NaSnN [R3m] was studied in HSE06+D3, where its computed least direct gap equals 2.50 eV, its computed band gap with spin-orbit coupling equals 2.05 eV, its density equals 5.22 g/cm³ and its energy above competing phases equals 31 meV/atom.

Sr8Bi3SbO18 [P-1] was studied in HSE06, where its computed least direct gap equals 2.16 eV and its computed band gap with spin-orbit coupling equals 2.11 eV.

Within r2SCAN, ordered Mg<sub>0.25</sub>Zn<sub>0.75</sub>O [Cm] is found to have a computed least direct gap of 1.82 eV. Experimentally, Mg0.25Zn0.75O (alloy, wurtzite, P63mc) has a band gap of 3.8 eV (film, 300 K, optical absorption).

SrPd3O6 [Cmmm] was studied in HSE06, where its computed least direct gap equals 1.08 eV.

ZnBaO<sub>2</sub> [Cmcm] was studied in HSE06, where its computed least direct gap equals 3.88 eV, its density equals 6.28 g/cm³ and its energy above competing phases equals 20 meV/atom.

Within HSE06, AgSbO<sub>3</sub> [C2/m] is found to have a computed least direct gap of 1.71 eV. In the lab, AgSbO3 (Fd-3m) shows a band gap of 2.3 eV (powder, spectroscopic ellipsometry).

breyite (CaSiO3) [P-1] was studied in HSE06, where its computed least direct gap equals 6.60 eV.

Ac2O3 [Ia-3] was studied in HSE06, where its computed least direct gap equals 4.12 eV and its density equals 8.16 g/cm³. Experiment gives Ac2O3 (hexagonal La2O3 type, P-3m1) a density of 9.19 g/cm³ (X-ray diffraction).

Within HSE06, Cu4Mg4NiO9 [C2/m] is found to have a computed least direct gap of 3.29 eV, a density of 5.30 g/cm³ and an energy above competing phases of 32 meV/atom.

AlSi<sub>3</sub>AsSe<sub>6</sub> [R3m] was studied in HSE06, where its computed least direct gap equals 1.35 eV and its computed band gap with spin-orbit coupling equals 1.34 eV.

Bi<sub>4</sub>Cu<sub>3</sub>La<sub>3</sub> [I-43d] was studied in HSEsol, where its computed least direct gap equals 0.59 eV, its density equals 9.71 g/cm³ and its energy above competing phases equals -37 meV/atom.

Within r2SCAN, ordered CaSe<sub>0.5</sub>S<sub>0.5</sub> [P6<sub>3</sub>/mmc] is found to have a computed least direct gap of 3.33 eV.

PbO2 [Pnnm] was studied in HSE06, where its computed least direct gap equals 0.27 eV and its computed band gap with spin-orbit coupling equals 0.08 eV. Experimentally, PbO2 (β, P42/mnm) has an optical gap of 1.7 eV.

Within HSE06, GaLiGe<sub>2</sub>N<sub>4</sub> [I-4] is found to have a computed least direct gap of 3.84 eV, a computed band gap with spin-orbit coupling of 3.83 eV, a density of 5.30 g/cm³ and an energy above competing phases of 8 meV/atom.

AsSeF [P2<sub>1</sub>/c] was studied in HSE06, where its computed least direct gap equals 2.64 eV and its computed band gap with spin-orbit coupling equals 2.32 eV.

Within PBE0, ordered CaHf<sub>0.5</sub>Ti<sub>0.5</sub>O<sub>3</sub> [P2<sub>1</sub>/c] is found to have a computed least direct gap of 5.42 eV, a density of 5.62 g/cm³ and an energy above competing phases of 12 meV/atom.

Within HSE06, Al<sub>3</sub>LuC<sub>3</sub> [R3m] is found to have a computed least direct gap of 1.90 eV and a computed band gap with spin-orbit coupling of 0.82 eV.

N<sub>4</sub>H<sub>16</sub>KMgZn<sub>6</sub>In<sub>2</sub>F<sub>21</sub> [P1] was studied in HSE06, where its computed least direct gap equals 4.93 eV and its computed band gap with spin-orbit coupling equals 4.69 eV.

Cr<sub>4</sub>Rb<sub>2</sub>O<sub>13</sub> [P2<sub>1</sub>/c] was studied in HSE06, where its computed least direct gap equals 3.29 eV.

Within HSE06, GdY<sub>2</sub>Sc<sub>3</sub>O<sub>12</sub> [P1] is found to have a computed least direct gap of 5.55 eV.

RbKSn2O3 [R-3m] was studied in HSE06, where its computed least direct gap equals 1.69 eV and its computed band gap with spin-orbit coupling equals 1.59 eV.

Within r²SCAN+rVV10, Sn<sub>3</sub>O<sub>4</sub>F<sub>4</sub> [P2<sub>1</sub>/c] is found to have a computed least direct gap of 2.73 eV.

Within HSE06, HfSnO4 [Pmmm] is found to have a computed least direct gap of 3.02 eV and a computed band gap with spin-orbit coupling of 3.02 eV.

Within HSE06, CsSiF<sub>5</sub> [C2] is found to have a computed least direct gap of 7.98 eV.